Simulation summary

Task: estimate the PBE+D3 result for TiCu$_3$LiS$_4$ in P$\bar{4}$3m, no. 215.
Answer: theoretical least direct gap 1.91 eV

Q: What does DFT-PBE give for YbAgGe in P-62m?
A: The energy of formation is -0.50 eV per atom.

As measured, LiLuF4 (I41/a) has a band gap of 10.4 eV (scheelite, single crystal).
Task: estimate the r²SCANh result for scheelite LuLF.
Answer: theoretical band gap 9.52 eV

Task: estimate the r²SCAN+U result for CuAs2O4 in P42/mbc.
Answer: elastic constant C33 168 GPa, elastic constant C44 18.2 GPa and elastic constant C66 26.9 GPa

Task: estimate the B3LYP result for GdK$_3$F$_6$ in P2$_1$/c, no. 14.
Answer: volume 19.8 Å³ per atom

Task: estimate the DFT-r2SCAN result for Heusler AlHfNi$_2$.
Answer: spin moment of Ni 0.00 μB

Experimentally, Ru2TiGe (Fm-3m) has a = 6.034 Å (polycrystal, 300 K, powder X-ray diffraction).
Q: What does SCAN give for Ru2TiGe in Fm-3m?
A: The lattice constant a is 6.017 Å.

Q: What does RPBE give for nickel hexathiohypodiphosphate in C2/m, no. 12 (remark: it relaxed far from the starting structure)?
A: The energy of formation is -0.20 eV per atom.

Experimentally, HfSi (Pnma) has a formation enthalpy of -142.26 kJ/mol.
Task: estimate the DFT-PBEsol result for FeB-type HfSi in Pnma.
Answer: energy of formation -0.90 eV per atom

Q: What does DFT-PBE give for EuAuSb in P63/mmc?
A: The longitudinal speed of sound is 2.96 km/s, the transverse speed of sound is 1.62 km/s and the Debye temperature is 177 K.

Q: What does OFR2 give for rock-salt niobium(IV) carbide (remark: the same as without the splitting, since it is a metal in OFR2)?
A: The highest phonon at Γ with LO-TO splitting is 521 cm⁻¹.

Task: estimate the LAK result for caesium tetrachloromercurate in Pnma, no. 62.
Answer: energy of formation -1.70 eV per atom